Formula, Symmetry, Case, Functional, Result, measured
Mg₂Y₃Al, P-3m1, -, DFT-r2SCAN, enthalpy of formation -0.3 eV atom⁻¹, -
ReAuGa₂, Pmma, -, DFT-PBEsol, length of lattice vector a 6.756 Å; unit cell dimension b 2.765 Å; c 6.772 Å; calculated density 13.72 g/cc; avg. NN distance rNN 2.587 Å; average distance d_avg from Re to the 12 nearest atoms 2.733 Å, -
NaAgCdS₂, P3m1, -, DFT-r2SCAN, calculated density 4.703 g/cc; avg. NN distance rNN 2.629 Å; length of lattice vector a 4.228 Å; c 7.011 Å; average distance d_avg from S to the 7 nearest atoms 2.782 Å, -
Cu₂CdGeSe₂S₂, Fmm2, superlattice period 1 + 1, DFT-r2SCAN, conduction-band effective mass 0.10 m_0, -
RbScSeS, Pm, superlattice period 3 + 3, DFT-HSE06, theoretical Eg 2.6 eV, -
W3Pb, Pm-3n, -, optPBE-vdW, mean atomic volume 18 Å³ per atom, -
Pb₂CdSnSe₂S₂, Pm, superlattice period 1 + 1, SOGGA, mean atomic volume 25 Å³ per atom, -
post-perovskite NaZnF₃, Cmcm, -, DFT-PBEsol, mean atomic volume 11 Å³ per atom, "NaZnF3 (Pnma): volume = 11.72 Å³/atom (293 K, diffraction)"
PbAt₂, -, "2D form, double layer, interlayer rotation 180°, At over a subsurface At site", r²SCAN+rVV10, bilayer E_bind per unit area 0.196 J/m^2, -
Nb4Co6SiGe, P-3m1, 1 + 1 superlattice, DFT (LDA), DOS near EF (about ±0.4 eV) 1.163 states/eV per atom, -
Cr₃Co, Pm-3n, -, MS0, net magnetization 0.5 μB per atom, -
TiNbCo₄, Pmma, superlattice period 2 + 2, PBEsol+SOC, net magnetization 0.3 μB per atom, -
BSe, -, 2D form, r²SCAN+rVV10, electron affinity 2.9 eV, -
3R-NbSe₂, -, -, rev-vdW-DF2, incompressibility 44 GPa, NbSe2 (P63/mmc): bulk modulus = 41 GPa
ordered RbAlAs₀.₅P₀.₅, P2/c, superlattice period 2 + 2, DFT-PBEsol, enthalpy of formation -0.4 eV atom⁻¹, -
Cu2InAlS2Se2, P1, -, AM05, conduction-band effective mass 0.13 m_0, -